At the r2SCAN level, Nb_{Sb} in famatinite-type Cu3SbSe4 (site fraction 1/4) shows a near-Fermi-level density of states (DOS, window half-width ≈ 0.4 eV) of 0.324 states/eV per atom.

According to r2SCAN+rVV10, Cd_{In} in InGaBAs3 (Imm2) (site fraction 1/5) (remark: doubtful: it includes the strain energy of another functional's geometry) has a substitution energy E_sub of 0.5 eV.

At the SevenNet-l3i5 (machine-learned potential) level, Co substituting for Rh (12-fold site) in YRh3P (I4mm) (1 in 15) shows a substitution energy E_sub of 0.5 eV.

According to r2SCAN, the AgBS2 (001) surface (C2/c) (6.9 Å slab) has a surface formation energy of 0.3 J m-2.

According to PET-OMAD-S (machine-learned potential), La4AuAg2Ga (R-3m) has a formation energy from the elements of -0.6 eV/atom.

At the TASK level, V_{In}^0 (site 2 of 2) in ordered In0.5Al0.5Sb (R3m) (supercell of 32 atoms) shows a calculated widest DOS gap near the Fermi level EF of 1.119 eV and a calculated occupied-unoccupied gap of 0.000 eV.

According to r2SCAN+rVV10, Sn_{Ge} in GeF2 (P212121) (dopant: Sn, 6.25%) has a lattice parameter a of 4.491 angstrom, a cell parameter along the b axis of 5.124 angstrom, a c-axis length of 8.021 angstrom, an average distance from the impurity site to the 2 nearest atoms of 2.122 angstrom and a relative change in volume per atom of 0.893 %.

At the LDA level, a sheet of HfZrS2Te2 (C2/m) (2 layers) shows an E_vac − EF of 5.3 eV.

At the r2SCAN level, LiGaSi (F-43m) shows a lattice parameter a of 5.830 angstrom, a crystal density of 3.512 g/cm^3, a mean distance to the closest neighbouring atom of 2.524 angstrom and a shortest interatomic distance of 2.524 angstrom. Measurements on it find a = 6.091 Å (diffraction).

At the PBEsol level, MgHf2Ir3 (P4/mmm) shows a lowest optical phonon frequency at Γ (imaginary shown as negative) of 67.94 cm^-1.

At the r2SCAN level, a neutral Sb-on-Te antisite (next to 2 Bi, 3 Li and 1 Sb) in Li2BiSbTe4 (P2/m) (32-atom cell, from the pure elements) shows a defect formation enthalpy ΔHf of 1.3 eV.

According to PBEsol, the (010) surface of RuIrCo3 (Imm2) (5.3 Å film) has a near-Fermi-level density of states (DOS, window half-width ≈ 0.2 eV) of 1.955 states/eV per atom, a DOS spin polarization near EF of -32.97 % and a maximum spin magnetic moment on a single atom of 1.724 μ_B.

According to BEEF-vdW, Sc2CuGa2 (P4/mbm) has a near-Fermi-level density of states (DOS, window half-width ≈ 0.4 eV) of 0.667 states/eV per atom.

According to PBEsol, the (101) surface of Ti4MnBi2 (I4/mcm) (8.9 Å film) has a mean distance to the closest neighbouring atom of 2.476 angstrom, a height difference between the highest and lowest nuclei in the film of 7.730 angstrom and a shortest interatomic distance of 1.842 angstrom.

According to LDA, V_{Cl}^0 in Al2Te2ClI (Cm) (36-atom supercell, elemental reference states) (remark: doubtful: it includes the strain energy of another functional's geometry) has a defect formation enthalpy ΔHf of 3.5 eV.

According to r2SCAN+SOC, Sb substituting for S (site 1 of 4) in Hf2ZrNbS8 (P-3m1) (1 in 24) has a near-Fermi-level density of states (DOS, window half-width ≈ 0.4 eV) of 0.281 states/eV per atom.